1. S4Y2Zn in Pnma, #62: r2SCAN+rVV10 compression modulus 72 GPa
2. Ca2CrNbO6 in P21/c: a search for hops corrected in HSE06 (with a learned potential, which alone relaxed some or all structures) lowest barrier to long-range interstitial Cu migration with the HSE06 hybrid functional 0.628 eV
3. PbS3 in Aea2: r2SCAN+rVV10 ρ 5.14 g cm⁻³, E_compound − E_competing phases 70 meV/atom, cohesion energy 3.35 eV atom⁻¹
4. LiNi3Ga4 in Im-3m: r2SCAN formation enthalpy -0.32 eV atom⁻¹
5. Cu11Sb3(001) surface in Amm2, #38: r2SCAN γ_surf 0.76 J m-2
6. MgZn2S3 in Cmc21, interstitial F: r2SCAN, against HSE06's band edges acceptor ionisation energy (E_A − E_V) 1.14 eV, depth of the defect's deepest level from the nearer band edge 1.14 eV
7. Sr16Rh8Ta7AsO48 in I4/m, (001) surface: r2SCAN γ_surf 1.40 J m-2
8. CdHg3Te4 in P-43m, #215: HSE06+D3 magnetization M 0.00 μ_B/atom
9. AlGe7Zr4 in I-4m2, #119: r2SCAN average volume per atom 18.1 Å³ per atom
10. Ni2Sc2Sn in P4/mbm, #127: r2SCAN compression modulus 112 GPa
11. Y6CoBi2 in Imm2: r2SCAN site magnetic moment (max.) 1.51 Bohr magnetons, magnetization 0.17 T, magnitude of the spin polarisation of the Fermi-level density of states 35 %, energy of the lowest non-ferromagnetic order relative to the ferromagnetic state -25 meV per magnetic atom
12. FeMn2Sn(112) surface in Imm2, #44: RPBE DFT-RPBE adsorption energy E_ads of N -0.82 eV
13. CPV2 MAX phase: r2SCAN magnetization M 0.00 μ_B/atom
14. As2CaHf in R-3m, #166: r2SCAN average volume per atom 22.8 Å³ per atom
15. KS3Tl in Cmc21, #36: r2SCAN+rVV10 magnetization M 0.00 μ_B/atom
16. Y2Si3O3N4 in P21, (201) surface: r2SCAN valence band maximum below the vacuum level 5.65 eV
17. Ir8La16Ni7O48Ti in P-1, #2: r2SCAN+U (remark: the magnetic order is undecided) magnetization M 0.05 μ_B/atom
18. AgHfRbTe3 in P21/m, #11: r2SCAN average volume per atom 33.0 Å³ per atom; vs lab value: volume 31.51 Å³/atom (diffraction)
19. GeOsTi in Ima2, #46: r2SCAN magnetization M 0.00 μ_B/atom
20. NaLa16Cu15Sb32 in I-42m: r2SCAN ρ 7.26 g cm⁻³, E_compound − E_competing phases 14 meV/atom, cohesion energy 4.02 eV atom⁻¹, N(E_F) 0.37 per eV per atom
21. Ga5Rh(001) surface in I4/mcm, #140: r2SCAN WF 4.42 eV
22. CoIrLa2O6(11-3) surface in P21/c, #14: r2SCAN γ_surf 1.31 J m-2
23. InO5Sr4(100) surface in I4, #79: r2SCAN (remark: perhaps lowered by a distortion) γ_surf 0.44 J m-2
24. K2NiF4-type calcium orthogermanate(110) surface: r2SCAN+rVV10 (remark: may be polar) γ_surf 2.60 J m-2
25. barium metatantalate (BaTa2O6) in P-31m, #162: r2SCAN shear modulus G 39 GPa, modulus of elasticity 104 GPa
26. O7STe2 in Pmn21, #31: r2SCAN+D4 average volume per atom 14.4 Å³ per atom; vs lab value: volume 14.33 Å³/atom (diffraction)
27. Mg2Sc3Tc in Cmmm, #65: r2SCAN+rVV10 magnetization M 0.00 μ_B/atom
28. HfIrGe in Pnma, (101) surface: r2SCAN WF 3.98 eV
29. AgGa2Mg5 in Pbam, #55: r2SCAN formation enthalpy -0.13 eV atom⁻¹
30. C3ReY3 in Cmcm, #63: r2SCAN formation enthalpy -0.53 eV atom⁻¹
31. Er5P12Ru19 in P-62m, #189: r2SCAN compression modulus 227 GPa
32. SnTe2Tl(0001) surface in P-3m1, #164: r2SCAN r2SCAN-calculated energy of nondissociative adsorption of H2O -0.34 eV